Simulation summary

Calculations on Ge5Si in P-3m1 (-3% biaxial strain parallel to (0001), zero out-of-plane strain) with GFN1-xTB (tight binding) yield a lowest optical-branch frequency at the BZ center (negative for an imaginary mode) of 18.25 cm⁻¹.
With DFT-LDA, we obtain for 1T-hafnium(IV) sulfide in P-3m1 a lowest optical-branch frequency at the BZ center (negative for an imaginary mode) of 155.4 cm⁻¹.
With DFT (PBE), we obtain for NiPd in P63/mmc a lowest optical-branch frequency at the BZ center (negative for an imaginary mode) of 69.66 cm⁻¹.
With PET-OMat-S (machine-learned potential), we obtain for PtPd2NiSi4 in Pm a lowest optical-branch frequency at the BZ center (negative for an imaginary mode) of 73.65 cm⁻¹.
With r2SCAN meta-GGA, we obtain for RbAgSe in F-43m a lowest optical-branch frequency at the BZ center (negative for an imaginary mode) of 16.92 cm⁻¹.
Calculations on SnTi2O6 in C222 with DFT (PBE) yield a lowest optical-branch frequency at the BZ center (negative for an imaginary mode) of -33.17 cm⁻¹ and a ⟨ε_∞⟩ of 3.183.
With r2SCAN meta-GGA, we obtain for Li2O (dilithium oxide) in Fm-3m (under biaxial strain of +2.4% in the (110) plane) (remark: doubtful) a lowest optical-branch frequency at the BZ center (negative for an imaginary mode) of 442.6 cm⁻¹.
Calculations on Cu2ZnGeTe4 in I-42m with r2SCAN meta-GGA yield a lowest optical-branch frequency at the BZ center (negative for an imaginary mode) of 55.30 cm⁻¹.
With rev-vdW-DF2, we obtain for PtPdSi in F-43m (-1.5% [001] uniaxial strain) a lowest optical-branch frequency at the BZ center (negative for an imaginary mode) of 168.8 cm⁻¹.
With DFT (PBEsol), we obtain for B1 lithium chloride (under biaxial strain of +2% in the (001) plane) a lowest optical-branch frequency at the BZ center (negative for an imaginary mode) of 159.3 cm⁻¹, a ⟨ε_∞⟩ of 3.030, an orientationally averaged refractive index in the long-wavelength limit of 1.741 and a n_e − n_o of -0.007. As measured, unstrained LiCl (Fm-3m) has an electronic permittivity of 2.78 and a refractive index of 1.662 (at 589.3 nm, immersion method).
Calculations on LiScN2Cl2 in P21/c with PET-MAD-S 1.6 (machine-learned potential) yield a lowest optical-branch frequency at the BZ center (negative for an imaginary mode) of -114.6 cm⁻¹.
Calculations on Ge3Si in R3m (under biaxial strain of -1.5% in the (0001) plane) with GFN1-xTB (tight binding) yield a lowest optical-branch frequency at the BZ center (negative for an imaginary mode) of 56.03 cm⁻¹.
With DFT (PBEsol), we obtain for Sc2Ti2O7 in C2/m (-0.75% [100] uniaxial strain) a lowest optical-branch frequency at the BZ center (negative for an imaginary mode) of 94.59 cm⁻¹, a ⟨ε_∞⟩ of 4.671 and an orientationally averaged refractive index in the long-wavelength limit of 2.161.
With DFT (PBE), we obtain for antifluorite Rb2S in Fm-3m (at 1.5 GPa) a lowest optical-branch frequency at the BZ center (negative for an imaginary mode) of 88.21 cm⁻¹ and a ⟨ε_∞⟩ of 3.221.
With MACE-MPA-0 (machine-learned potential), we obtain for Li5SbO in F-43m (on the lattice of Li5BiO) a lowest optical-branch frequency at the BZ center (negative for an imaginary mode) of -46.39 cm⁻¹.
With DFT (PBE), we obtain for WMo in Cmmm (under biaxial strain of -1% in the (010) plane) a lowest optical-branch frequency at the BZ center (negative for an imaginary mode) of 147.4 cm⁻¹.
With r2SCAN meta-GGA, we obtain for CaLaAlO4 in I4mm a lowest optical-branch frequency at the BZ center (negative for an imaginary mode) of 140.5 cm⁻¹.
With DFT (PBE), we obtain for TaO2F (tantalum dioxide fluoride) in P4/mmm (-2.4% [001] uniaxial strain) a lowest optical-branch frequency at the BZ center (negative for an imaginary mode) of -130.1 cm⁻¹.
Calculations on LiAgF2 in Pmn21 with DFT (PBE) yield a lowest optical-branch frequency at the BZ center (negative for an imaginary mode) of 14.47 cm⁻¹, a ⟨ε_∞⟩ of 3.013 and an orientationally averaged refractive index in the long-wavelength limit of 1.736.
With PBE+D3, we obtain for Cd2SeTe in P3m1 (under biaxial strain of -1.5% in the (0001) plane) a lowest optical-branch frequency at the BZ center (negative for an imaginary mode) of 25.11 cm⁻¹.
With DFT (PBE), we obtain for La2YAl3O9 in P4/mmm a lowest optical-branch frequency at the BZ center (negative for an imaginary mode) of -92.17 cm⁻¹.
With DFT (PBE), we obtain for GeSi3 in R3m (under an applied pressure of 1 GPa) a lowest optical-branch frequency at the BZ center (negative for an imaginary mode) of 92.47 cm⁻¹.
Calculations on MgZnO2 in P3m1 (under biaxial strain of +2% in the (10-10) plane) with DFT (PBE) yield a lowest optical-branch frequency at the BZ center (negative for an imaginary mode) of 126.5 cm⁻¹, a ⟨ε_∞⟩ of 3.804 and an orientationally averaged refractive index in the long-wavelength limit of 1.950.
Calculations on In2ScGaO6 in P-6m2 with DFT (PBEsol) yield a lowest optical-branch frequency at the BZ center (negative for an imaginary mode) of 76.83 cm⁻¹.